We ran r2SCAN+rVV10 on ordered GeSe<sub>0.25</sub>S<sub>1.75</sub> [C2/c] (remark: without LO-TO splitting) and found that its highest phonon wavenumber at q = 0 (without LO–TO splitting) is 434 cm^-1. We ran r2SCAN+rVV10 on the (01-11) surface of TiV2 [P-3m1] and found that its work function is 4.57 eV. We ran DFT (r2SCAN) on BeB<sub>2</sub>ON<sub>2</sub> [Cmc2<sub>1</sub>] and found that its calculated density is 3.30 g cm⁻³, its energy relative to competing phases is 197 meV atom⁻¹ and its E<sub>coh</sub> is 6.48 eV atom⁻¹. We ran r2SCAN+U on FeNbO<sub>4</sub> [P-42<sub>1</sub>m] and found that its net spin moment is 0.00 μB per atom. Measurements on ZnCl2 (P21/c) find a volume of 25.10 Å³/atom (diffraction). We ran HSE06+D3 on ZnCl<sub>2</sub> [Ibam] and found that its cell volume per atom is 25.7 Å^3/atom. We ran DFT (r2SCAN) on HoGa2 [P6/mmm] and found that its bulk modulus B<sub>0</sub> is 85 GPa. We ran DFT (r2SCAN) on the (211) surface of TaCoZn2 [Fm-3m] (remark: perhaps lowered by a distortion) and found that its surface formation energy is 1.19 J m⁻². We ran DFT (PBEsol) on CaZr<sub>2</sub>N<sub>3</sub> [P-3m1] and found that its E<sub>form</sub> is -1.77 eV atom⁻¹. We ran Boltzmann equation in the hybrid HSE06 on Be<sub>2</sub>GeSiN<sub>4</sub> [I-4] (temperature: 300) and found that its κ<sub>l</sub>,avg (HSE06, T = 300 K) is 100.7 W/(m K), its HSE06-BTE phonon thermal conductivity at 300 K, minimised over all directions is 94.39 W/(m K), its ratio of largest to smallest principal lattice thermal conductivity at 300 K from the phonon Boltzmann equation at the HSE06 level is 1.20, its HSE06-BTE average phonon linewidth normalized by frequency at 300 K is 0.18 % and its ratio of coherences' conductivity κ<sub>C</sub> to total lattice thermal conductivity at 300 K (Boltzmann equation, HSE06) is 0.08 %. We ran Boltzmann equation in the hybrid HSE06 on Na2Cd3SnO6 [P3112] (temperature: 300) and found that its average lattice thermal conductivity at 300 K from the Boltzmann transport equation (HSE06) is 1.86 W/(m K), its HSE06-BTE phonon thermal conductivity at 300 K, minimised over all directions is 1.32 W/(m K), its ratio of largest to smallest principal lattice thermal conductivity at 300 K from the phonon Boltzmann equation at the HSE06 level is 1.61, its HSE06-BTE average phonon linewidth normalized by frequency at 300 K is 4.13 % and its ratio of coherences' conductivity κ<sub>C</sub> to total lattice thermal conductivity at 300 K (Boltzmann equation, HSE06) is 30.58 %. We ran DFT (r2SCAN) on Pr<sub>4</sub>OsTl [F-43m] and found that its cell volume per atom is 29.7 Å^3/atom. We ran DFT (PBEsol) on a (001) slab of ScMnCo<sub>4</sub>Al<sub>2</sub> [P4/mmm] and found that its surface formation energy is 2.59 J m⁻². When TlGaO3 [P63/mmc] is calculated with hybrid DFT (HSE06), the calculated energy band gap is 1.73 eV. We ran a photodiode's simulation (drift-diffusion, with HSE06's gap and AMSET on r2SCAN's bands) on KTmMo<sub>2</sub>O<sub>8</sub> [Pbcn] and found that its photodiode cut-off frequency is 0.29 GHz, its bandwidth-efficiency product (BEP) is 0.29 GHz, its saturation photocurrent density is 37.0 A/cm² and its QE (λ = 213 nm) is 100 %. When GeSi4C5 [I-4] is calculated with DFT (r2SCAN), the G-modulus is 194 GPa and the tensile modulus is 450 GPa. When a (101) slab of InGeTe<sub>2</sub> [P2<sub>1</sub>/c] is calculated with r2SCAN+rVV10, the surface formation energy is 0.25 J m⁻². When ReAlGe [I4mm] (temperature: 300) is calculated with Boltzmann equation in r2SCAN, the orientationally averaged κ<sub>lat</sub> at 300 K from r2SCAN is 20.8 W/(m K), the lowest directional κ<sub>L</sub> at 300 K (r2SCAN, phonon BTE) is 18.18 W/(m K), the ratio of maximum to minimum directional lattice thermal conductivity at 300 K from the Boltzmann transport equation with the r2SCAN functional is 1.22, the ⟨Γ/ω⟩ (phonon BTE, r2SCAN, 300 K) is 0.58 % and the ratio of coherence conductivity κ<sub>c</sub> to total lattice thermal conductivity κ<sub>L</sub> at 300 K (BTE with the r2SCAN functional) is 0.21 %. We ran the bands' velocities (r2SCAN, with PBEsol's spin-orbit correction) on D023 HfAl<sub>3</sub> [I4/mmm] and found that its bare plasma frequency from the r2SCAN functional, after any correction for spin-orbit effects is 4.59 eV. We ran DFT (r2SCAN) on MgBeSiO4 [Pnma] (remark: without LO-TO splitting) and found that its highest phonon wavenumber at q = 0 (without LO–TO splitting) is 1049 cm^-1. We ran DFT (r2SCAN) on Na<sub>2</sub>AlNbO<sub>5</sub> [Cc] and found that its G-modulus is 58 GPa and its tensile modulus is 147 GPa. When Ca<sub>3</sub>Be<sub>3</sub>Te<sub>2</sub>O<sub>12</sub> [Ia-3d] is calculated with DFT (r2SCAN), the G-modulus is 99 GPa and the tensile modulus is 244 GPa. We ran r2SCAN+U on Mg<sub>11</sub>NiO<sub>12</sub> [P4/mmm] (temperature: 300, grain: 20) and found that its relative weight of four-phonon processes in the scattering of heat-conducting phonons at 300 K (r2SCAN+U Boltzmann transport) is 7.0 % and its thermal-conductivity-weighted median phonon mean free path Λ<sub>50</sub> at 300 K (Boltzmann transport, r2SCAN with Hubbard U) is 38.6 nm. We ran Boltzmann equation in r2SCAN on CsTlZrTe<sub>2</sub>Se [P2<sub>1</sub>/c] (temperature: 300) and found that its ⟨Γ/ω⟩ (phonon BTE, r2SCAN, 300 K) is 10.22 %. When a (311) slab of ScCo<sub>2</sub>In [Fm-3m] is calculated with DFT (r2SCAN), the surface formation energy is 1.70 J m⁻². We ran G0W0@r2SCAN on HgIn [R-3m] and found that its G0W0 electron lifetime at 2 eV is 12.9 fs, its electron inelastic mean free path λ at 2 eV in the G0W0 approximation is 20.0 nm, its electron inelastic mean free path λ at 5 eV in the G0W0 approximation is 3.8 nm, its τ<sub>h</sub> at 2 eV (G₀W₀) is 10.1 fs and its hot-hole inelastic mean free path λ<sub>h</sub> at 2 eV from one-shot GW is 13.4 nm. In the lab, Cu2CdGeSe4 (I-42m) shows a band gap of 1.29 eV (α, stannite type) and a density of 5.45 g/cm³ (α, stannite type). When tetragonal Cu<sub>2</sub>CdGeSe<sub>4</sub> is calculated with hybrid DFT (HSE06), the calculated minimum direct band gap is 0.93 eV, the calculated density is 5.58 g cm⁻³ and the energy relative to competing phases is -13 meV atom⁻¹. We ran DFT (r2SCAN) on Mg<sub>2</sub>In<sub>3</sub>AlO<sub>8</sub> [C2/m] and found that its G-modulus is 66 GPa and its tensile modulus is 174 GPa. We ran r2SCAN+rVV10 on ordered FeSe<sub>1.5</sub>S<sub>0.5</sub> [Pm] and found that its cell volume per atom is 15.6 Å^3/atom. Experimentally, Lu2SiO5 (C2/c) has an optical gap of 6.6 eV (8 K). We ran hybrid DFT (HSE06) on X2-Lu<sub>2</sub>SiO<sub>5</sub> [C2/c] and found that its calculated energy band gap is 6.25 eV. When RbTi<sub>4</sub>Ge<sub>4</sub>Te<sub>4</sub> [Cmmm] is calculated with DFT (r2SCAN), the bulk modulus B<sub>0</sub> is 41 GPa. We ran hybrid DFT (HSE06) on BaSr<sub>2</sub>Ge<sub>3</sub>O<sub>9</sub> [P-1] and found that its κ<sub>L</sub> along a at 300 K (HSE06, BTE) is 1.36 W/(m K), its b-axis lattice thermal conductivity at 300 K (HSE06, phonon BTE) is 1.33 W/(m K), its κ<sub>L</sub>,c (300 K, BTE, HSE06) is 1.44 W/(m K), its Λ at κ<sub>cum</sub>/κ<sub>L</sub> = 0.5 (HSE06 phonon BTE, 300 K) is 17.3 nm, its HSE06-BTE average κ<sub>lat</sub> at 300 K with no isotope scattering is 1.41 W/(m K) and its proportion of heat-carrying phonon scattering due to 4-phonon interactions at 300 K (Peierls-Boltzmann equation, HSE06 hybrid functional) is 10.8 %. When SrMg3Hg2 [P6/mmm] is calculated with DFT (r2SCAN), the net spin moment is 0.00 μB per atom.